Task: estimate the Tersoff (force field) result for 4H-SiC in P63mc (-1.2% biaxial strain in the (0001) plane).
Answer: volume 9.9 Å³/atom
Experiment gives unstrained SiC (24-layer polytype, R3m) a volume of 10.37 Å³/atom (diffraction).

Q: What does PBE give for w-AlN?
A: The theoretical smallest direct gap is 4.034 eV.
In the lab, it shows a band gap of 6.2 eV (adamantine, 300 K).

Task: estimate the PBE result for Ti2Mo2C3 in R3m (+1% biaxial strain in the (0001) plane).
Answer: density of states within about 0.2 eV of the Fermi level 0.556 states/eV per atom, energy relative to the unstrained cell 3.778 meV/atom and mean in-plane stress, positive in tension 5.043 GPa

Task: estimate the r2SCAN result for orthorhombic ordered Ba0.5Sr0.5TiO3 in Amm2 (uniaxial [001] strain of -4.5%, laterally clamped).
Answer: theoretical band gap 2.18 eV
As measured, Ba0.5Sr0.5TiO3 (alloy, Pm-3m) has a band gap of 3.46 eV (film, optical absorption edge).

Task: estimate the MACE-MPA-0 (machine-learned potential) result for Sr2CaTi2O7 in I4mm (+1.5% uniaxial strain along [001], other dimensions held).
Answer: energy relative to the unstrained cell 2.183 meV/atom and uniaxial stress, positive in tension 3.517 GPa

Task: estimate the GFN1-xTB (tight binding) result for monoclinic ordered In0.5Ga0.5N in Cm (-3% uniaxial strain parallel to [001]).
Answer: volume 14.7 Å³/atom

Q: What does PET-MAD-S 1.6 (machine-learned potential) give for rhombohedral ordered AlP0.5Sb0.5 in R3m?
A: The lowest optical phonon at the zone centre (negative if imaginary) is 75.66 cm⁻¹.

Q: What does LDA (VWN) give for a two-dimensional structure of ordered GeS0.5Se0.25Te0.25?
A: The theoretical band gap is 0.92 eV.

Task: estimate the PET-OMat-S (machine-learned potential) result for hexagonal Zr4MgAlC2 in P-6m2.
Answer: formation energy -0.60 eV/atom

Task: estimate the LDA result for CaF2-type CoSi2 (+2.4% uniaxial strain parallel to [111]).
Answer: density of states within about 0.2 eV of the Fermi level 0.337 states/eV per atom, mean Fermi velocity 7.509 10⁵ m/s, energy relative to the unstrained cell 5.707 meV/atom and uniaxial stress, positive in tension 5.874 GPa

Q: What does PBE give for 2H-Au (under biaxial strain of -0.5% in the (11-20) plane) (remark: without LO-TO splitting)?
A: The highest zone-center phonon frequency is 133 cm-1.

Task: estimate the MEAM (force field) result for Fe2CoNi in P4/mmm (-0.75% biaxial strain in the (001) plane).
Answer: energy relative to the unstrained cell 0.402 meV/atom and mean in-plane stress, positive in tension -0.722 GPa

Q: What does PW91 give for tetragonal RuCoSi2 in P4/mmm (at 6 GPa)?
A: The density of states within about 0.2 eV of the Fermi level is 0.473 states/eV per atom.

Task: estimate the PBEsol result for trigonal ordered ReSe0.25Te1.75 in P3m1 (in the W4SeTe7 lattice).
Answer: largest spin moment on one atom 0.136 μB

Q: What does PBE give for hexagonal MnCuP in P-62m?
A: The density of states within about 0.2 eV of the Fermi level is 0.625 states/eV per atom, the spin polarisation near the Fermi level is -0.22 % and the largest spin moment on one atom is 2.627 μB.

Q: What does SevenNet-l3i5 (machine-learned potential) give for Pd2Ni2GeSi in P-6?
A: The formation energy is -0.55 eV/atom.